Simulation summary

tetragonal ZrZn2Al (#123)
functional: DFT-r2SCAN
bulk modulus: 110 GPa

CN/F/P-terminated 3C-SiC(111) (C face, θ = 1/3 each)
functional: DFT-PBEsol
grafting energy: 0.550 eV per site

Cu: the Cu(111) surface with 1 Cu, 2 O and 1 S added, structure f76d63
functional: DFT-r2SCAN
energy from the start: -1.19 eV

monoclinic GdCo3 (#12)
functional: DFT-r2SCAN
largest atomic moment: 7.35 μB
magnetisation: 0.60 T
size of the spin polarisation at Fermi level: 52 %
lead of parallel spins over the best other order: -85 meV per magnetic atom
experiment: GdCo3 (phase not stated): saturation moment per atom 0.55 μB (4.2 K, crystalline compound)

orthorhombic KPb4LaF12 (#65)
functional: DFT-r2SCAN
formation energy: -3.04 eV per atom

Ba2PCl (R-3m)
functional: DFT-HSE06
theoretical least direct gap: 1.83 eV

cubic Mg3NF3 (#221)
functional: r2SCAN+rVV10
density: 3.24 g/cm³
energy above competing phases: -16 meV/atom
cohesive energy: 4.70 eV/atom
experiment: density 3.18 g/cm³ (cubic, X-ray density, powder X-ray diffraction)

rhombohedral SnSi4O(AsO4)6 (#148), species: O2
functional: DFT-r2SCAN
energy to give off O2: 2.07 eV per molecule
mass that the first step gives off as O2: 3.0 %

Os(0001), 25 °C, 100 Pa
functional: our DFT code (PBE)
lowest exchange energy with the second layer: 0.00 eV
barrier of OH + H: 0.79 eV

CdTe with 50% ZnTe, doped with 10^18.2 cm⁻³ As, grown at 1000 °C with anion share 0.1
functional: VASP (PBEsol with hybrid band edges)
log10 of the holes per cm³: 17.88
acceptor level: 0.0612 eV
log10 of the compensating charge per cm³: 17.38
supersaturation: -0.626 eV

triclinic AgPt7O16 (#2)
functional: DFT-r2SCAN
volume: 10.9 Å³ per atom

InAs grown at 900 °C with anion share 0.7, incorporating 47% GaAs and 10^18.55 beryllium atoms per cm³
functional: our DFT code (r2SCAN)
log10 of the holes per cm³: 18.55
acceptor level: 0.0173 eV
supersaturation: -0.672 eV

cubic RhSbS (110) (#198)
functional: r2SCAN+rVV10
surface energy: 1.61 J/m²

WS2 with Ta impurities at 10^19.3 cm⁻³, grown at 900 °C under conditions corresponding to 0 on a scale from anion-poor (0) to anion-rich (1)
functional: VASP (PBEsol with hybrid band edges)
log10 of the holes per cm³: 17.93
log10 of the solubility per cm³: 20.52
supersaturation: -0.689 eV

orthorhombic ThCoSn (#62)
functional: DFT-PBEsol
theoretical band gap: 0.00 eV

hexagonal LiIr3B4 (#176)
functional: DFT-r2SCAN
formation energy: -0.30 eV per atom

Rh on H on 2-plane AlP on GaP(110)
functional: our DFT code (r2SCAN)
electron barrier: 1.65 eV

GaS (R3m)
functional: HSE06+D3
volume: 20.8 Å³ per atom
experiment: GaS (P63/mmc): volume 21.57 Å³/atom (diffraction)

hexagonal cesium magnesium chloride (10-10) (#194)
functional: band alignment in G0W0 (on r2SCAN's bands)
ionisation energy by G0W0: 8.49 eV
electron affinity by G0W0 at the most stable face: -0.09 eV

rhombohedral Ba3Si4H2 (10-17) (#166)
functional: r2SCAN+rVV10
surface energy: 0.52 J/m²

YPdCu4 (P-6m2)
functional: DFT-r2SCAN
volume: 15.2 Å³ per atom

monoclinic NpAu2Cd2 (#12)
functional: DFT-r2SCAN
formation energy: -0.39 eV per atom

YZnGa (P63/mmc)
functional: r2SCAN+rVV10
formation energy: -0.66 eV per atom

tetragonal CsSc4Ru2Te (#129)
functional: DFT-PBE
volume: 29.8 Å³ per atom